{"compound": "full-Heusler NbFe₂Al", "space_group": "Fm3̄m", "system": "+2% biaxial strain in the (110) plane", "method": "SevenNet-l3i5 (machine-learned potential)", "elastic strain energy [meV atom⁻¹]": 9.680, "mean in-plane normal stress in the tension-positive convention [GPa]": 5.745}
{"compound": "theta-tantalum nitride", "space_group": "P6̄m2", "system": "-0.75% biaxial strain in the (10-10) plane", "experiment": "unstrained TaN (P-6m2): volume = 10.78 Å³/atom (diffraction)", "method": "MS-B86bl", "average volume per atom [Å3/atom]": 10.7}
{"compound": "sodium hafnate", "space_group": "C2/c", "method": "DD-RSH-CAM", "theoretical band gap [eV]": 7.33}
{"compound": "TiTa₂Ru", "space_group": "Immm", "method": "r²SCAN", "ρ(300 K) [micro-ohm cm]": 9.4}
{"compound": "BiSc₂AlN₄", "space_group": "Pmmm", "method": "PBEsol", "average volume per atom [Å3/atom]": 11.9}
{"compound": "1T-palladium disulfide", "space_group": "P3̄m1", "method": "LDA", "remark": "doubtful: it relaxed to a cell whose proportions differ from the given one's by over 8%", "frequency of the lowest Γ-point optical mode (negative values denote imaginary frequencies) [cm-1]": 207.6}
{"compound": "FePtNi₂", "space_group": "F222", "method": "HISS", "average volume per atom [Å3/atom]": 13.3}
{"compound": "VMo₂SiC₄", "space_group": "P3m1", "method": "PBEsol", "formation enthalpy [eV per atom]": 0.28}
{"compound": "CaMgIn₂", "space_group": "Fm3̄m", "method": "optPBE-vdW", "bulk elastic modulus [GPa]": 36}
{"compound": "ordered Zn₀.₅Cd₁.₅As₂O₇", "space_group": "C2", "method": "PBEsol", "isotropic aggregate V_S [km/s]": 2.420, "θ_D from the mean sound velocity [K]": 343.6}
{"compound": "rock-salt tin monoselenide", "space_group": "Fm3̄m", "experiment": "volume = 27.27 Å³/atom (diffraction)", "method": "PBEsol", "average volume per atom [Å3/atom]": 26.4}
{"compound": "Nb2W2CN3", "space_group": "P3m1", "method": "optB88-vdW", "N(E) within ~0.2 eV of E_F [states/eV per atom]": 0.265}
{"compound": "CdMg7S5Se3", "space_group": "P3m1", "method": "r2SCAN+D3(BJ)-ATM", "remark": "doubtful: it includes the strain energy of another functional's geometry", "formation enthalpy [eV per atom]": -1.50}
{"compound": "RbMg₄Sb₃", "space_group": "P4/mmm", "system": "at 4 GPa", "method": "MS2", "average volume per atom [Å3/atom]": 27.3}
{"compound": "YNiHgSi₂", "space_group": "I4̄m2", "method": "HSE06", "remark": "without LO-TO splitting", "highest-frequency Γ mode without LO–TO splitting [cm-1]": 475}
{"compound": "In₂BiPO₈", "space_group": "Immm", "method": "MACE-MPA-0+D3(BJ) (machine-learned potential)", "remark": "doubtful: the cell and its end members may not have kept one structure", "energy relative to the composition-weighted average of InBiO₄ and InPO₄ in their Cmmm forms [meV atom⁻¹]": 19.00}
{"compound": "zinc telluride", "space_group": "P6₃/mmc", "experiment": "ZnTe (F-43m): volume = 28.22 Å³/atom (diffraction)", "method": "OFR2", "average volume per atom [Å3/atom]": 23.0}
{"compound": "Ti₂Co₃Al", "space_group": "R3̄m", "method": "HSE06", "formation enthalpy [eV per atom]": -0.05}
{"compound": "Sn₃Pb₅O₁₂", "space_group": "P1", "system": "+1% biaxial strain in the (001) plane, other dimensions held", "method": "DD-r2SCANH+SOC", "theoretical smallest direct gap [eV]": 2.086}
{"compound": "hcp cadmium", "system": "-1.5% uniaxial strain along [11-20]", "method": "r²SCAN", "remark": "doubtful: the k-mesh, or the interpolation on it, may be too coarse", "longest Cd bond length in the first coordination shell [Å]": 3.378}
{"compound": "TlAlPAs", "space_group": "P4̄m2", "method": "r²SCAN", "remark": "without LO-TO splitting", "highest-frequency Γ mode without LO–TO splitting [cm-1]": 396}
{"compound": "Ti₂ZrVGe₂", "space_group": "P4̄m2", "system": "-1% biaxial strain in the (001) plane", "method": "HSE06", "average volume per atom [Å3/atom]": 16.5}
{"compound": "Ge₂P₂Te₅", "space_group": "P3̄m1", "method": "LDA", "remark": "doubtful: the gap is so narrow that the bands may be crossed or inverted", "theoretical smallest direct gap [eV]": 0.180}
{"compound": "Ta2TiFe3Co3Si3", "space_group": "Imm2", "method": "TM", "remark": "doubtful: it includes the strain energy of another functional's geometry", "energy relative to the composition-weighted average of TiFeCoSi and TaFeCoSi in their F4̄3m forms [meV atom⁻¹]": 2.597}